First-principles data

crystal, space group, case, method, remark, result, experimental value
Al, P6/mmm, -, PBE, -, "density of states within about 0.2 eV of the Fermi level 0.433 states/eV per atom; mean Fermi velocity 14.14 10⁵ m/s; Drude plasma energy (mean over directions) 12.58 eV; Drude plasma energy (in the basal plane) 12.90 eV; Drude plasma energy (along c) 11.91 eV; resistivity times mean free path, ρλ (mean over directions) 4.954 10⁻¹⁶ Ω m²", "Al (Fm-3m): plasma energy 15.2 eV (from fit of measured dielectric function to free-electron model, optical), plasma energy 14.8 eV, plasma energy 12.5 eV (Drude fit to optical data), product of resistivity and mean free path 7.6 10⁻¹⁶ Ω m² (single crystal, by Fuchs' model, residual resistivity against thickness)"
Ti₂ZrVSi₄, Pmmm, in the unit cell of Ti₂TaVSi₄, r²SCAN, -, mean distance to the nearest neighbour 2.524 Å; mean distance from the Zr site to its 12 nearest neighbours 2.798 Å, -
ordered In₀.₆Al₀.₄P, R3m, -, LDA, -, hole mass (harmonic mean over directions) 0.214 m_e, -
LiI, Fm-3m, -, PBEsol, -, volume 25.7 Å³ per atom, volume 27.00 Å³/atom (diffraction)
ordered Ti₀.₅Zr₀.₅O₂, R3̄m, pressure: 10 GPa, r²SCAN, -, hole mass (harmonic mean over directions) 0.729 m_e, -
As₂Se₅ (arsenic pentaselenide), Fdd2, in the unit cell of P₂Se₅, rev-vdW-DF2, -, calculated band gap 0.41 eV, -
Sr2HfZrO6, Pmm2, -, r²SCAN, doubtful, hole mass (harmonic mean over directions) 1.280 m_e, -
Hf₂ZrNbN₄, Cmmm, -, r²SCAN, -, density of states within about 0.2 eV of the Fermi level 0.361 states/eV per atom, -
ZnPb₃, P6₃/mmc, -, PBEsol+D3(BJ), -, density of states within about 0.2 eV of the Fermi level 0.502 states/eV per atom, -
Fe₂CoPt, Pmmm, -, LDA, doubtful: it includes the strain energy of another functional's geometry, formation energy -0.02 eV per atom, -
ordered Cd₀.₁₂₅Mg₀.₈₇₅, P6̄m2, -, LDA, -, volume 21.0 Å³ per atom, -
TiMo₂Ni₉, R3m, +1% axial strain in the [0001] direction, EAM (force field), -, volume 12.0 Å³ per atom, -
SrHgCl₃, R3c, -, r²SCAN, -, calculated band gap 0.00 eV, -
VHfS₂Se₂, -, "free-standing 2D crystal, biaxial in-plane strain ε = +0.5%", PBE, -, mean distance to the nearest neighbour 2.486 Å; height between the outermost atoms 3.302 Å; shortest distance from V to its first shell of neighbours 2.416 Å, -
InAl₂As₃, P3m1, +1.6% axial strain in the [0001] direction, GFN1-xTB (tight binding), -, "energy relative to the unstrained cell 1.213 meV/atom; uniaxial stress, positive in tension 1.008 GPa", -
BaHgPb, C2/m, "under biaxial strain of +4.5% in the (001) plane, other dimensions fixed", r²SCAN, -, "mean in-plane stress, positive in tension 2.818 GPa", -